First-principles data

compound  space group  case  functional  result  experiment
BiCa2Cl  P3m1  -  PBEsol  density 3.941 g/cm³; mean distance to the nearest neighbour 2.883 Å; lattice constant a 4.645 Å; lattice constant c 7.319 Å; mean distance from the Bi site to its 6 nearest neighbours 3.109 Å  -
Cd4S3Se  R3m  -  PBE  density 4.805 g/cm³; mean distance to the nearest neighbour 2.581 Å; lattice constant a 4.240 Å; lattice constant c 41.60 Å; mean distance from the Cd site to its 4 nearest neighbours 2.598 Å  -
In3P2As  I-4m2  -  PBE  density 4.884 g/cm³; mean distance to the nearest neighbour 2.597 Å  -
Y2Si2O7  P21/m  -  PBEsol  density 4.099 g/cm³; mean distance to the nearest neighbour 1.731 Å; lattice constant a 5.036 Å; lattice constant b 8.033 Å; lattice constant c 7.331 Å; β of the conventional cell 109.1 °  a = 5.036, b = 8.065, c = 7.327 Å (single crystal, single-crystal X-ray diffraction, on the paper's own axes); Y2Si2O7 (phase not stated): density 4.06 g/cm³
Sr2ZrSnO6  I4/m  -  PBEsol  density 5.934 g/cm³; mean distance to the nearest neighbour 2.167 Å; lattice constant a 5.713 Å; lattice constant c 8.251 Å; mean distance from the Sn site to its 6 nearest neighbours 2.059 Å  -
NiTiLa2O6  Fm-3m  -  r²SCAN  density 6.709 g/cm³; mean distance to the nearest neighbour 2.096 Å; lattice constant a 7.806 Å; mean distance from the Ti site to its 6 nearest neighbours 1.923 Å  -
rocksalt NaF  Fm-3m  -  PBEsol  density 2.813 g/cm³; mean distance to the nearest neighbour 2.314 Å; lattice constant a 4.628 Å; mean distance from the Na site to its 6 nearest neighbours 2.314 Å  density 2.79 g/cm³ (293 K), a = 4.62 Å (cubic)
Pb2TiZrO6  P4/mmm  -  r²SCAN  density 8.067 g/cm³; mean distance to the nearest neighbour 2.149 Å; lattice constant a 4.072 Å; lattice constant c 8.061 Å; mean distance from the Zr site to its 6 nearest neighbours 2.064 Å  -
TiCr2Ta3C6  P3  -  PBE  density 9.588 g/cm³; mean distance to the nearest neighbour 2.020 Å; lattice constant a 5.140 Å; lattice constant c 5.803 Å; mean distance from the Ti site to its 6 nearest neighbours 2.158 Å  -
InBPAs  R3m  at 7.5 GPa  PBE  density 5.769 g/cm³; mean distance to the nearest neighbour 2.126 Å; shortest distance from B to its first shell of neighbours 1.884 Å; longest distance from B to its first shell of neighbours 2.091 Å; change in volume -14.88 %  -
Nb3CN  R3m  -  PBEsol  density 8.126 g/cm³; mean distance to the nearest neighbour 2.167 Å; lattice constant a 3.096 Å; lattice constant c 22.50 Å; mean distance from the Nb site to its first shell of neighbours 2.186 Å  -
GeSi5  P3m1  -  PBEsol  density 2.883 g/cm³; mean distance to the nearest neighbour 2.358 Å; lattice constant a 3.868 Å; lattice constant c 9.471 Å; mean distance from the Ge site to its 4 nearest neighbours 2.385 Å  -
LiReO4  Fd-3m  -  PBE  density 4.979 g/cm³; mean distance to the nearest neighbour 1.798 Å; lattice constant a 8.820 Å; mean distance from the Li site to its 8 nearest neighbours 2.883 Å  LiReO4 (phase not stated): density 4.61 g/cm³
Cs2O  Pnnm  -  r²SCAN  density 4.752 g/cm³; mean distance to the nearest neighbour 2.825 Å; lattice constant b 7.178 Å; shortest distance from Cs to another atom 2.825 Å  Cs2O (R-3m): density 4.65 g/cm³
double perovskite ReNaBa2O6  -  -  PBE  density 6.504 g/cm³; mean distance to the nearest neighbour 2.151 Å; lattice constant a 8.398 Å; mean distance from the Na site to its 6 nearest neighbours 2.306 Å  a = 8.278 Å (diffraction)
InScS3  P3m1  -  r2SCAN+D3(BJ)  density 3.505 g/cm³; mean distance to the nearest neighbour 2.460 Å; lattice constant a 3.909 Å; lattice constant c 9.164 Å; mean distance from the S site to its first shell of neighbours 2.481 Å  -